Calculations on the monoclinic gallia (100) surface (6.1 Å slab) with PBE0@PBE yield a calculated energy gap of 4.46 eV. When bulk Ga2O3 (β, C2/m) is measured, the optical gap is 4.7 eV (single crystal, (100) face, UV transmission).
With DFT-PBEsol, we obtain for a C atom occupying a P lattice site (C(P)) in rock-salt indium(III) phosphide (site fraction 1/16) a unit-cell parameter a of 5.440 Å, an average distance from the impurity site to the 6 nearest atoms of 2.510 Å and an atomic volume change ΔΩ/Ω0 of -0.872 %.
With DFT-PBE, we obtain for Cs substituting for Rb (17-fold site) in Rb4Au7Sn2 [R-3m] (1 in 8) a substitution energy E_sub of -0.04 eV.
Calculations on a Ba atom occupying a Cs lattice site (Ba(Cs)) in tetragonal CsMn2P2 [I4/mmm, no. 139] (site fraction 1/5) with DFT-r2SCAN yield a near-Fermi-level density of states (DOS, window half-width ≈ 0.4 eV) of 0.547 states/eV per atom, a spin polarization P close to the Fermi level of -39.60 %, a cell spin magnetic moment of 19.97 μB and a largest local magnetic moment (spin contribution) of 2.141 μB.
With PBE0@PBE, we obtain for the orthorhombic ordered Mg0.5Zn0.5O (100) surface [Pmn21, no. 31] (5.0 Å slab) a calculated energy gap of 4.67 eV. When Mg0.5Zn0.5O (alloy, P63mc) is measured, the band gap is 4.5 eV (film).
With DFT-r2SCAN, we obtain for rhombohedral ordered SnS1.25Te0.75 [R3m, no. 160] a near-Fermi-level density of states (DOS, window half-width ≈ 0.4 eV) of 0.163 states/eV per atom, a Hill-averaged shear modulus GH of 18.06 GPa, a VRH Young's modulus of 46.56 GPa, a second-order elastic constant C11 of 64.56 GPa, a second-order elastic constant C12 of 30.66 GPa and a second-order elastic constant C13 of 18.85 GPa.
With DFT (LDA), we obtain for zinc-blende GaP [F-43m] a unit-cell parameter a of 5.395 Å. In the lab, GaP (F-43m) shows a = 5.447 Å (zincblende, 300 K).
Calculations on layered LiTiO2 with DFT-PBE yield a near-Fermi-level density of states (DOS, window half-width ≈ 0.2 eV) of 0.404 states/eV per atom and an average Fermi velocity of 3.785 10⁵ m/s.
Calculations on a neutral Ga vacancy defect (Vac(Ga)) (site 3 of 3) in triclinic ordered Ga0.5Al0.5As [P1, no. 1] (36 atoms per supercell) with DFT-PBEsol (remark: doubtful) yield a cell spin magnetic moment of 0.262 μB and a largest local magnetic moment (spin contribution) of 0.036 μB.
With vdW-DF-cx, we obtain for rhombohedral HfZrCN [R3m, no. 160] a near-Fermi-level density of states (DOS, window half-width ≈ 0.4 eV) of 0.239 states/eV per atom.
With DFT-r2SCAN, we obtain for a neutral Si vacancy defect (Vac(Si)) (next to 6 Hf and 2 Si) in ZrSi2-type hafnium disilicide (30-site supercell, μ_Hf at the Hf-rich limit) a formation enthalpy of -0.21 eV.
Calculations on the (11-20) surface of HgZnSeTe [R3m] (6.6 Å film) with DFT-PBE yield an average nearest-neighbor distance ⟨dNN⟩ of 2.571 Å, a geometric slab thickness excluding atomic radii of 5.104 Å and a smallest interatomic separation of 2.456 Å.
With PET-OMat-S+D3(BJ) (machine-learned potential), we obtain for K8SeS3 [Pm-3m] a mean atomic volume of 33.9 Å3/atom.
With DFT-PBE, we obtain for the monoclinic W3Ge2Si4 (100) surface [C2/m, no. 12] (17.8 Å slab) a near-Fermi-level density of states (DOS, window half-width ≈ 0.2 eV) of 0.313 states/eV per atom.
Calculations on hexagonal indium monobismuthide (InBi) [P63/mmc, no. 194] with DFT-PBEsol yield a mean atomic volume of 30.0 Å3/atom. As measured, InBi (P4/nmm) has a volume of 29.88 Å³/atom (diffraction).
With MACE-MPA-0 (machine-learned potential), we obtain for a C atom occupying a N lattice site (C(N)) (next to 3 Al and 1 Ga) in trigonal Ga5AlN3P3 [P3m1, no. 156] (site fraction 1/9) a substitution energy E_sub of 2.15 eV.